First-principles data

HSE06 run on Ca2InIrO6 in P21/c finished: calculated direct band gap = 1.42 eV
HSE06 run on dipotassium disulfide (K2S2) in P63/mmc finished: calculated direct band gap = 2.74 eV, calculated fundamental gap including spin–orbit effects = 2.71 eV
HSE06 run on Cs2Er2HfTe6 in C2/m (remark: 4f levels left out) finished: calculated direct band gap = 2.01 eV, calculated fundamental gap including spin–orbit effects = 1.11 eV, calculated lowest direct bandgap including spin-orbit interaction = 1.64 eV
HSE06 run on C10H9N3O4 in P-1 finished: calculated direct band gap = 3.34 eV, calculated fundamental gap including spin–orbit effects = 3.34 eV
HSE06 run on KCr3Te3 in P63/m finished: calculated direct band gap = 1.17 eV, calculated fundamental gap including spin–orbit effects = 1.04 eV
HSE06 run on triclinic bismuth orthotantalate finished: calculated direct band gap = 4.21 eV, calculated fundamental gap including spin–orbit effects = 3.80 eV, calculated lowest direct bandgap including spin-orbit interaction = 3.82 eV [observed: band gap 2.77 eV (powder, UV-visible diffuse reflectance)]
HSE06 run on LaAg2Cl5 in C2/c finished: calculated direct band gap = 4.31 eV, calculated fundamental gap including spin–orbit effects = 4.17 eV
GW (G₀W₀@r²SCAN) run on ordered ZnTe0.5Se0.5 in Cm finished: calculated direct band gap = 2.36 eV, QP weight at the VBM = 0.79, Z_CBM = 0.81, calculated fundamental gap including spin–orbit effects = 2.19 eV, calculated lowest direct bandgap including spin-orbit interaction = 2.19 eV [observed: ZnTe0.5Se0.5 (alloy, F-43m): band gap 2.12 eV]
r²SCAN+rVV10 run on K3Pb2Cl8 in P-1 finished: calculated direct band gap = 0.42 eV, calculated fundamental gap including spin–orbit effects = 0.32 eV
HSE06 run on orthorhombic β-sodium vanadium oxyphosphate finished: calculated direct band gap = 3.39 eV
r2SCAN run on PaVSiO6 in P312 finished: calculated direct band gap = 0.76 eV, calculated fundamental gap including spin–orbit effects = 0.71 eV
HSE06 run on PdSnF6 in R-3 finished: calculated direct band gap = 4.25 eV
HSE06 run on Ba10N5ClF4 in R-3m finished: calculated direct band gap = 1.89 eV, calculated fundamental gap including spin–orbit effects = 1.87 eV
HSE06 run on Li4CrO4 in Cmcm finished: calculated direct band gap = 3.58 eV
r²SCAN+U run on RbTl2NpF8 in I-4m2 finished: calculated direct band gap = 1.12 eV, calculated fundamental gap including spin–orbit effects = 0.98 eV
HSE06 run on KRhF6 in R-3m finished: calculated direct band gap = 2.09 eV
HSE06 run on CsNdF4 in P4/mmm (remark: 4f levels left out) finished: calculated direct band gap = 7.94 eV
r²SCAN+U run on La2ZnNiO6 in R-3 finished: calculated direct band gap = 1.63 eV
HSE06 run on ordered Rb0.5K0.5GaH4 in R-3 finished: calculated direct band gap = 6.24 eV, calculated fundamental gap including spin–orbit effects = 6.05 eV
HSE06 run on V4Co5Sb5 in I-4 finished: calculated direct band gap = 1.72 eV, calculated fundamental gap including spin–orbit effects = 1.33 eV, calculated lowest direct bandgap including spin-orbit interaction = 1.70 eV
HSE06 run on K3Mg2F7 in I4/mmm finished: calculated direct band gap = 9.21 eV, calculated fundamental gap including spin–orbit effects = 9.01 eV
HSE06 run on Ra3Am2MoO9 in P-3m1 finished: calculated direct band gap = 0.56 eV
HSE06 run on BaSr2WN4 in Pmn21 finished: calculated direct band gap = 3.15 eV, calculated fundamental gap including spin–orbit effects = 3.10 eV, calculated lowest direct bandgap including spin-orbit interaction = 3.13 eV
HSE06 run on CaPdO3 in P21/m finished: calculated direct band gap = 2.26 eV, calculated fundamental gap including spin–orbit effects = 1.77 eV
HSE06 run on Cs2NaScH6 in Fm-3m finished: calculated direct band gap = 4.22 eV, calculated fundamental gap including spin–orbit effects = 4.17 eV
HSE06 run on GeSiON2 in P21 finished: calculated direct band gap = 5.53 eV, calculated fundamental gap including spin–orbit effects = 5.50 eV
HSE06 run on TlLu(CO3)2 in C2/c finished: calculated direct band gap = 5.99 eV, calculated fundamental gap including spin–orbit effects = 5.49 eV, calculated lowest direct bandgap including spin-orbit interaction = 5.68 eV
HSE06 run on HgUO4 in Cmmm finished: calculated direct band gap = 3.71 eV, calculated fundamental gap including spin–orbit effects = 3.22 eV, calculated lowest direct bandgap including spin-orbit interaction = 3.42 eV
r2SCAN run on Sr3PdIrO6 in C2/c finished: calculated direct band gap = 0.32 eV
HSE06 run on Dy5(BO3)2F9 in C2/c (remark: 4f levels left out) finished: calculated direct band gap = 7.98 eV
HSE06 run on FrCuPuSe3 in Cmcm finished: calculated direct band gap = 1.17 eV
HSE06 run on Cs2KGa3F12 in R-3m finished: calculated direct band gap = 8.12 eV, calculated fundamental gap including spin–orbit effects = 8.08 eV